Relaxed structures from a DFT study of cubic BN (F-43m) with O on 3.12% of the N sites (2.7×10²¹ cm⁻³); periodic array of neutral dopants, at the undoped r2SCAN lattice

They can include metastable forms, forms that only their symmetry keeps from distorting, and reference structures, such as a clean host or a free molecule. Many lattices were held, and may come from another functional.

A doped cell (32 B, 31 N and 1 O atoms), relaxed in r2SCAN on the undoped crystal's lattice:
64
Lattice="7.2194 0 0 0 7.2194 0 0 0 7.2194" pbc="T T T"
B 3.609 0.001 0.001
B 1.806 1.804 0.001
B 5.412 1.807 0.004
B -0.001 3.61 0.001
B 3.612 3.607 0.004
B 5.415 5.414 0.001
B 7.163 0.056 0.056
B 1.861 5.358 0.056
N 0.9 0.899 0.899
N 4.51 0.902 0.902
N 2.706 2.705 0.902
N 6.318 2.709 0.902
N 0.905 4.515 0.899
N 4.514 4.513 0.902
N 2.704 6.314 0.899
N 6.32 6.319 0.899
B 1.806 0.001 1.804
B 5.412 0.004 1.807
B 3.608 1.803 1.803
B 7.215 1.807 1.807
B 1.809 3.607 1.807
B 5.416 3.611 1.803
B -0.001 5.414 1.804
B 3.612 5.41 1.807
N 2.706 0.902 2.705
N 6.318 0.902 2.709
N 0.902 2.707 2.707
N 4.512 2.707 2.707
N 2.706 4.513 2.709
N 6.318 4.513 2.705
N 0.902 6.317 2.707
N 4.512 6.317 2.707
B -0.001 0.001 3.61
B 3.612 0.004 3.607
B 1.809 1.807 3.607
B 5.416 1.803 3.611
B 3.608 3.611 3.611
B 7.215 3.607 3.607
B 1.806 5.414 3.61
B 5.412 5.41 3.607
N 0.905 0.899 4.515
N 4.514 0.902 4.513
N 2.706 2.709 4.513
N 6.318 2.705 4.513
N 0.9 4.515 4.515
N 4.51 4.513 4.513
N 2.704 6.319 4.515
N 6.32 6.314 4.515
B 5.415 0.001 5.414
B 1.861 0.056 5.358
B -0.001 1.804 5.414
B 3.612 1.807 5.41
B 1.806 3.61 5.414
B 5.412 3.607 5.41
B 3.609 5.414 5.414
B 7.163 5.358 5.358
N 2.704 0.899 6.314
N 6.32 0.899 6.319
N 0.902 2.707 6.317
N 4.512 2.707 6.317
N 2.704 4.515 6.319
N 6.32 4.515 6.314
O 0.902 6.317 6.317
N 4.512 6.317 6.317
